Formula  Space group  Case  Theory  Remark  Volume [Å3/atom]  measured
NbH  Cccm  -  r²SCAN  -  10.4  -
CaRuN  P4_2/mmc, tetragonal  -  LDA  -  14.9  -
La2PdGa  Amm2, orthorhombic  -  OFR2  doubtful: it relaxed to a cell whose proportions differ from the given one's by over 8%  25.8  -
HfAuCuIn  F-43m  -  GGA-PBEsol  -  17.4  -
GeS2  I-42d  -1.5% biaxial strain in the (001) plane  LDA  doubtful: it relaxed to a cell whose proportions differ from the given one's by over 8%  21.4  unstrained GeS2 (I-42d): volume = 22.88 Å³/atom (diffraction)
InGa2Al3As4Sb2  Cm, monoclinic  -3% uniaxial strain along [100]  GGA-PBEsol  -  25.2  -
SrZnTeO5  C2/c, monoclinic  -  GGA-PBEsol  -  13.6  -
BiSbV2O8  P2  -  r²SCAN+D3(BJ)-ATM  -  15.5  -
Rb3Na2I5  Immm, orthorhombic  -  r²SCAN  -  41.8  -
Ba3OS2  P-3m1, trigonal  -  GGA-PBEsol  -  27.8  -
NaLiSn2Br6  R3, rhombohedral  -  HSE  -  33.3  -
AuIn2SbTe2  I-4m2, tetragonal  -  TM  -  33.3  -
PtAgZn2  Fm-3m, cubic  -  HISS  -  14.9  -
TlGa4AlSb6  P3m1, trigonal  -  LDA  -  29.2  -
rutile iridium oxide  -  +1% uniaxial strain along [110]  SevenNet-0 (machine-learned potential)  -  11.1  unstrained IrO2 (P42/mnm): volume = 10.68 Å³/atom (diffraction)
MoGe2 (molybdenum digermanide)  P6_222, hexagonal  -  GGA-PBEsol  -  14.8  MoGe2 (Pnma): volume = 15.65 Å³/atom (diffraction)
In5AlP4As2  P3m1  +0.8% biaxial strain in the (0001) plane  GGA-PBEsol  -  25.7  -
L11 PtCu  R-3m, rhombohedral  -  EAM (force field)  -  12.8  -
Sc3Co6AlIn2  C2/m, monoclinic  -  PET-OMat-S (machine-learned potential)  -  14.5  -
HP1-silicon disulfide  -  -  rVV10  -  23.1  SiS2 (I-42d): volume = 21.34 Å³/atom (diffraction)
Mg3BeN2O  P4/mmm, tetragonal  -  MACE-MPA-0 (machine-learned potential)  -  10.3  -
TaO  Fm-3m  -  GGA-PBEsol  -  11.0  volume = 10.81 Å³/atom (diffraction)
RbVTe3  C222_1, orthorhombic  -  GGA-PBEsol  -  30.7  -
SnGe3S8  P1  -  PBEsol+D3(BJ)  -  22.0  -
Ag2SnSTeSe  Cc, monoclinic  -  HISS  -  28.3  -
Sr6Cu2AuBi3  Immm, orthorhombic  -  PET-MAD-S 1.6 (machine-learned potential)  -  31.7  -
Al4AsBi3  P-43m  -  HSE  -  29.5  -
Al2Ga2P2AsSb  Pmm2, orthorhombic  -  LDA  -  22.3  -
BaPbHf2O6  Imm2, orthorhombic  -  r²SCAN  -  14.5  -
Ti2VC2  R-3m  -  GGA-PBEsol  -  11.1  -
Zr2SnS2Se4  P3m1, trigonal  -2.4% uniaxial strain along [11-20]  HSE06+D3(BJ)  -  22.8  -
WPd3  I4/mmm, tetragonal  -  r²SCAN+D3(BJ)-ATM  -  14.7  -